Within PET-OMat-S (machine-learned potential), vacancy-ordered double perovskite Rb2ZrCl6 (space group Fm-3m) is found to have a mean atomic volume of 32 Å^3/atom. Experimentally, it has a volume of 29.29 Å³/atom (diffraction). B6N3SbP2 (space group P31m) was studied in PBE, where its mean atomic volume equals 10 Å^3/atom. Within PBEsol, TaMoN2 (space group Imm2) is found to have a mean atomic volume of 10 Å^3/atom. AgRu (space group P-6m2) was studied in PBEsol, where its mean atomic volume equals 15 Å^3/atom. Sc2GaN3 (space group I4/mmm) was studied in PBEsol, where its mean atomic volume equals 11 Å^3/atom. Within PBEsol, GaAlAsSb (space group R3m) is found to have a mean atomic volume of 26 Å^3/atom. Within PBE+D3(BJ), TiSnS4 (space group C2/m) is found to have a mean atomic volume of 20 Å^3/atom. Within PET-MAD-S 1.6 (machine-learned potential), Zn2GeSiN4 (space group Pc) is found to have a mean atomic volume of 11 Å^3/atom.